Calculated properties

pyrochlore scandium disilicate (Fd-3m, No. 227)
functional: HSE06
calculated direct band gap: 5.76 eV

Zn4InAsSe4 (P1)
functional: r2SCAN+rVV10
formation energy from the elements: -0.69 eV/atom

AgMg3PdVO4(PO4)2 (C2/c, No. 15), (110) slab
functional: r2SCAN+rVV10
ionization potential (IP): 5.36 eV

LiAgZnSnTe4 (I-4, No. 82)
functional: r2SCAN+rVV10
net magnetization: 0.00 μB/atom

InNbN2 (P63/mmc, No. 194)
functional: HSEsol
mean atomic volume: 11.1 Å³/atom

Hg3As2Se6 (I-43m, No. 217)
functional: r2SCAN+rVV10
mean atomic volume: 30.1 Å³/atom

Cu3VSe4 (Pmn21), (110) surface
functional: r2SCAN
ionization potential (IP): 5.35 eV

NiHfTi12O28 (C2/m, No. 12)
functional: r2SCAN+U
net magnetization: 0.00 μB/atom

Na2Sc24Sb6N21 (C2/m, No. 12)
functional: r2SCAN
density ρ: 4.75 g/cm^3
formation energy ΔE_cp relative to the most competing phases: 48 meV atom⁻¹
cohesive energy: 5.89 eV/atom
DOS at E_F: 0.14 per eV per atom

NaNdMnWO6 (Pc, No. 7)
functional: HSE06
remark: 4f levels left out
calculated direct band gap: 3.21 eV

Ba3Lu(AsO4)3 (R3c, No. 161)
functional: HSE06
mean atomic volume: 18.7 Å³/atom

LiMgCr3VO8 (R3m, No. 160)
functional: r2SCAN+U
maximum local magnetic moment: 2.40 Bohr magnetons
μ_0M_s: 0.00 T
energy of the lowest non-ferromagnetic order relative to the ferromagnetic state: -16 meV per magnetic atom

copper(II) chromate (Pnma, No. 62)
functional: r2SCAN+U+rVV10
maximum local magnetic moment: 0.69 Bohr magnetons
μ_0M_s: 0.00 T
energy of the lowest non-ferromagnetic order relative to the ferromagnetic state: -27 meV per magnetic atom

Na2CuVO4 (Pc, No. 7)
functional: HSE06
calculated direct band gap: 2.87 eV

Li3FeO4 (P2/c)
functional: r2SCAN+U
density ρ: 3.57 g/cm^3
formation energy ΔE_cp relative to the most competing phases: -17 meV atom⁻¹

Y2NiBi2 (R3m, No. 160)
functional: HSE06+D3
calculated VBM–CBM gap: 0.00 eV

HfPd2Ag2 (Cmcm, No. 63), (010) slab
functional: PBEsol
WF: 4.38 eV

GaCr2RhO6 (C2/c, No. 15)
functional: HSE06
energy of the lowest non-ferromagnetic order relative to the ferromagnetic state: -28 meV per magnetic atom

Co3WN4 (I-42m, No. 121)
functional: r2SCAN
B_0: 131 GPa

Li3GdN2 (Ia-3, No. 206)
functional: r2SCAN+rVV10
formation energy from the elements: -0.92 eV/atom

β-copper gallium oxide
functional: r2SCAN+rVV10
calculated VBM–CBM gap: 0.44 eV
measured: optical gap = 1.47 eV (at an unstated temperature, by diffuse reflectance, on a powder)

NaLi2SrCaPN4 (P21, No. 4)
functional: HSE06
mean atomic volume: 12.7 Å³/atom

Ni2Pt5O12 (P2/m, No. 10)
functional: r2SCAN+U
area-averaged γ of the equilibrium crystal shape (ECS): 0.87 J m-2
percentage of total facet area from the dominant form in the equilibrium morphology: 51 %
flatness of the Wulff polyhedron: 3.18
elongation of the crystal's equilibrium form: 1.05
sphericity of the Wulff shape: 0.74
formation energy of a 5 nm nanoparticle: -0.641 eV/atom

CuB24N24 (P-31m, No. 162)
functional: r2SCAN+D4
mean atomic volume: 8.8 Å³/atom